Q: What does r2SCAN give for B20 RhSn (under uniaxial strain of -0.5% in the [110] direction)?
A: The cell volume per atom is 17.1 A^3/atom.
When unstrained RhSn (P213) is measured, the volume is 16.92 Å³/atom (diffraction).

Q: What does LDA give for γ-P3N5 ((001) in-plane biaxial strain of -3.6%, no out-of-plane cell relaxation)?
A: The lowest optical phonon frequency at Γ (imaginary shown as negative) is 280.2 cm^-1, the average high-frequency dielectric constant is 5.360 and the polarization-averaged long-wavelength refractive index is 2.315.

Task: estimate the EAM (force field) result for Fe3PtNi8 (No. 47).
Answer: cell volume per atom 11.2 A^3/atom

Task: estimate the PBEsol result for CuAu-ordered In0.5Ga0.5Sb.
Answer: density 5.633 g/cm3, ⟨dNN⟩ 2.706 angstrom, cell length a 4.463 angstrom, unit-cell parameter c 6.334 angstrom and mean distance d_avg of the 4 nearest atoms from the Sb site 2.738 angstrom

Task: estimate the PET-OMAD-S (machine-learned potential) result for GeTa3C3Sn (R3m).
Answer: single-crystal elastic constant C44 30.99 GPa

Task: estimate the GFN1-xTB (tight binding) result for Ge8Si7C (No. 8) (under uniaxial strain of -1.6% in the [001] direction).
Answer: ΔE vs. the undeformed cell 1.931 meV per atom and axial stress under uniaxial loading (tensile positive) -1.760 GPa

Q: What does PBE give for Al3PAs2 (I-4m2) (-0.75% uniaxial strain along [100])?
A: The lowest optical phonon frequency at Γ (imaginary shown as negative) is 91.97 cm^-1, the average high-frequency dielectric constant is 8.981 and the polarization-averaged long-wavelength refractive index is 2.997.

Q: What does PET-MAD-S 1.6 (machine-learned potential) give for a two-dimensional crystal of HfS2?
A: The average in-plane Young's modulus of the sheet is 71.78 N/m.